formula & symmetry & method & result & experiment \\
\hline
marcasite-type osmium diphosphide & Pnnm & rVV10 & unit cell dimension a 5.170 Å; unit cell dimension b 5.990 Å; lattice parameter c 2.991 Å & a = 5.101, b = 5.902, c = 2.918 Å (diffraction, on the paper's own axes) \\
B20 iron germanide & P2₁3 & BLYP & unit cell dimension a 4.772 Å & a = 4.698 Å (B20, single crystal) \\
SrAuSi3 & I4mm & optB86b-vdW & unit cell dimension a 4.444 Å; lattice parameter c 9.848 Å & a = 4.409, c = 9.947 Å \\
cubanite (CuFe2S3) & Pnma & vdW-DF3-opt2 & unit cell dimension a 6.193 Å; unit cell dimension b 10.812 Å; lattice parameter c 6.255 Å & a = 6.22, b = 11.1, c = 6.46 Å (diffraction, on the paper's own axes) \\
antimony sulfobromide (SbSBr) & Pnma & LAK & unit cell dimension a 8.637 Å; unit cell dimension b 4.061 Å; lattice parameter c 9.981 Å & a = 8.178, b = 3.934, c = 9.7 Å (diffraction, on the paper's own axes) \\
B1 rubidium iodide & - & PBE0 & unit cell dimension a 7.445 Å & a = 7.31 Å (rock salt, X-ray diffraction) \\
Mg₃Al₂Si₃O₁₂ & Ia3̄d & r2SCAN0 & unit cell dimension a 11.379 Å & a = 11.454 Å (garnet, synthetic, anhydrous) \\
GdScO3 & Pnma & optB86b-vdW & unit cell dimension a 5.751 Å; unit cell dimension b 7.934 Å; lattice parameter c 5.476 Å & a = 5.745, b = 7.931, c = 5.481 Å (orthorhombic perovskite, Pnma setting, powder X-ray diffraction, on the paper's own axes) \\
Hf3Si2 & P4/mbm & PBE0 & unit cell dimension a 7.006 Å; lattice parameter c 3.678 Å & a = 6.988, c = 3.675 Å (X-ray diffraction) \\
K₃SmGa₃B₁₂S₁₂I & P6₃22 & r²SCAN & unit cell dimension a 12.941 Å; lattice parameter c 9.318 Å & a = 12.921, c = 9.318 Å (293 K, diffraction) \\
pyrite-type rhodium diselenide & - & HSEsol & unit cell dimension a 5.943 Å & a = 6.002 Å (pyrite, 66.7 at.% Se, X-ray powder diffraction) \\
D03 triiron silicide & - & MS2 & unit cell dimension a 5.547 Å & a = 5.65 Å (D0_3, powder XRD) \\